DFT results

Compound & Symmetry & Case & observed & Method & Remark & Result \\
\hline
orthorhombic Ca$_2$IrCuN$_2$ & #47 & - & - & DFT-PBEsol & without LO-TO splitting & maximum zone-center phonon frequency (no LO-TO splitting) 949 cm⁻¹ \\
TaCo2Al & Fm-3m & - & ordered moment = 0.75 μB (for Co) & DFT-r2SCAN & - & mean density of states in a window of roughly ±0.2 eV centred on E$_F$ 0.206 states/eV per atom; ⟨v$_F$⟩ 4.962 10⁵ m/s; spin polarization near the Fermi level 100 %; maximum atom-resolved spin moment 1.167 Bohr magnetons \\
Lu2CCl2 & R-3m & at 3 GPa & - & rVV10 & - & cell volume per atom 19 A^3/atom \\
V2Ti2CN & Pm & - & - & PET-OMat-S (machine-learned potential) & - & cell volume per atom 12 A^3/atom \\